Simulation summary

- famatinite Cu3SbS4 (I-42m), +2.25% shear strain between [110] and [001]: DFT-PBEsol (remark: doubtful) electrical resistivity at 300 K 79 micro-ohm cm
- β-tin Si: DFT-PBEsol electrical resistivity at 300 K 6 micro-ohm cm
- rock-salt ZrN (Fm-3m), +1.5% uniaxial strain along [110], other dimensions held: DFT-PBEsol electrical resistivity at 300 K 12 micro-ohm cm; vs observed: unstrained ZrN (fcc, Fm-3m): resistivity 21 μΩ cm
- trigonal AlIrAgCu (P3m1): DFT-PBEsol electrical resistivity at 300 K 11 micro-ohm cm
- tetragonal NbMo2 (I4/mmm): DFT-PBEsol electrical resistivity at 300 K 5 micro-ohm cm
- rhombohedral Y2C (R-3m), biaxial ε_∥ = +4.5%, (0001) plane: DFT-PBEsol (remark: doubtful) electrical resistivity at 300 K 88 micro-ohm cm; vs observed: unstrained Y2C (R-3m): resistivity 217 μΩ cm (polycrystal, 300 K)
- trigonal AuAg2In (P-3m1): DFT (r2SCAN) electrical resistivity at 300 K 8 micro-ohm cm
- cubic TaWVRu (F-43m): DFT-PBEsol electrical resistivity at 300 K 23 micro-ohm cm
- bcc Li, biaxial ε_∥ = -1.5%, (001) plane: DFT (r2SCAN) electrical resistivity at 300 K 10 micro-ohm cm; vs observed: unstrained Li (Im-3m): resistivity 8.55 μΩ cm (273 K, conductivity)
- HfNbC2 (P-3m1), on the lattice of TaNbC2: DFT (r2SCAN) electrical resistivity at 300 K 49 micro-ohm cm
- hexagonal Rh3Pt (P-6m2): DFT-PBEsol electrical resistivity at 300 K 12 micro-ohm cm
- tetragonal Hf2Si (I4/mcm): DFT-PBEsol electrical resistivity at 300 K 23 micro-ohm cm